Calculated properties

1T-RhTe2, +2.4% biaxial strain parallel to (0001) by DFT (PBEsol) → lattice constant a 4.001 Å, lattice constant c 5.163 Å, density 8.307 g/cm³, mean distance to the nearest neighbour 2.651 Å, shortest distance from Rh to its first shell of neighbours 2.651 Å, longest distance from Rh to its first shell of neighbours 2.651 Å; vs measured: unstrained RhTe2 (CdI2 type, P-3m1): a = 3.92, c = 5.41 Å (high-temperature form); unstrained RhTe2 (P-3m1): density = 8.26 g/cm³ (X-ray density)
ordered Ta1.5Nb0.5O5 (Pmm2), +1.5% biaxial strain parallel to (001) by DFT (PBE) → lattice constant a 3.915 Å, lattice constant b 7.532 Å, lattice constant c 6.181 Å, density 7.250 g/cm³, mean distance to the nearest neighbour 1.954 Å, shortest distance from Ta to its first shell of neighbours 1.942 Å
ordered Ga0.5Al0.5N (P3m1), +0.75% biaxial strain parallel to (0001) by DFT (PBE) → lattice constant a 3.195 Å, lattice constant c 5.124 Å, density 4.571 g/cm³, mean distance to the nearest neighbour 1.927 Å, shortest distance from Ga to its first shell of neighbours 1.960 Å, longest distance from Ga to its first shell of neighbours 1.986 Å
zircon-type GdVO4, +1% biaxial strain parallel to (110) by DFT (PBE) → lattice constant a 7.268 Å, lattice constant c 6.441 Å, density 5.315 g/cm³, mean distance to the nearest neighbour 1.832 Å, shortest distance from V to its first shell of neighbours 1.726 Å, longest distance from V to its first shell of neighbours 1.726 Å; vs measured: unstrained GdVO4 (I41/amd): a = 7.21, c = 6.346 Å (298 K, powder XRD), density = 5.47 g/cm³ (single crystal)